Simulation summary

Q: What does r2SCAN+U give for K2MnVF6 (space group Fm-3m)?
A: The Curie temperature is 9.3 K, the mean field temperature is 14 K, the Curie Weiss temperature is -15 K, the magnon bandwidth is 2.3 meV, the spin wave stiffness is 15 meV Å² and the exchange stiffness is 0.08 pJ/m.

Q: What does r²SCAN give for Ba4Nb3VO12 (space group Im-3m)?
A: The Curie temperature is 229 K, the mean field temperature is 290 K, the Curie Weiss temperature is 290 K and the magnon bandwidth is 138 meV.

Q: What does r2SCAN+U give for Bi2NiMnO6 (space group C2/c)?
A: The Curie temperature is 154 K, the mean field temperature is 227 K, the Curie Weiss temperature is 202 K, the magnon bandwidth is 104 meV, the spin wave stiffness is 98 meV Å² and the exchange stiffness is 1.7 pJ/m.
Experimentally, Bi2NiMnO6 (C2) has a Curie temperature of 140 K. Experimentally, Bi2NiMnO6 (monoclinic double perovskite, C2) has a Curie-Weiss temperature of 140 K (ceramic, approximate, at 10 kOe).

Task: estimate the r2SCAN+U result for LiMoF6 (space group C2/m).
Answer: Curie temperature 1.4 K, mean field temperature 1.9 K, Curie Weiss temperature 1.9 K, magnon bandwidth 1.6 meV, spin wave stiffness 4.2 meV Å² and exchange stiffness 0.02 pJ/m

Task: estimate the r2SCAN+U result for NaTiVF6 (space group C2/c).
Answer: Curie temperature 7.5 K, mean field temperature 18 K, Curie Weiss temperature -11 K, magnon bandwidth 9.2 meV, spin wave stiffness 8.1 meV Å² and exchange stiffness 0.06 pJ/m

Q: What does r²SCAN give for LaCo2Ge (space group P63/mmc)?
A: The Curie temperature is 661 K, the mean field temperature is 1450 K, the Curie Weiss temperature is 1450 K and the magnon bandwidth is 1100 meV.

Task: estimate the r²SCAN result for Sr2CaTaO6 (space group C2/m).
Answer: Curie temperature 102 K, mean field temperature 159 K, Curie Weiss temperature 156 K and magnon bandwidth 867 meV

Task: estimate the r2SCAN+U result for NiV2O6 (space group C2/c).
Answer: Curie temperature 6.8 K, mean field temperature 10 K, Curie Weiss temperature 10 K, magnon bandwidth 5.2 meV, spin wave stiffness 9.3 meV Å² and exchange stiffness 0.06 pJ/m
As measured, NiV2O6 (P-1) has a Curie-Weiss temperature of 6.8 K (for Ni, from a Curie–Weiss fit, on a polycrystal).